Task: estimate the PBEsol result for SnZnCu₂S₄ in Aem2.
Answer: enthalpy of formation -0.41 eV per atom
As measured, SnZnCu2S4 (I-4) has a formation enthalpy of -468 kJ/mol (at 298 K, by reaction calorimetry from simple sulphides).

Task: estimate the r2SCAN result for CaZrSeO6 in P312.
Answer: volume 12.9 Å³/atom

Q: What does PBEsol give for CaAsO₃ in R3̄?
A: The stiffness matrix element C33 is 238.1 GPa, the stiffness matrix element C44 is 29.82 GPa, the median photon energy hν for optical transitions is 5.954 eV, the Poisson's ratio ν_H in the Hill approximation is 0.363, the speed of sound (longitudinal, polycrystalline) is 6.812 km s⁻¹ and the polycrystalline transverse sound velocity is 3.162 km s⁻¹.

Task: estimate the LDA result for Cu₂Co₅Ru in P6̄m2.
Answer: calculated band-gap energy 0.00 eV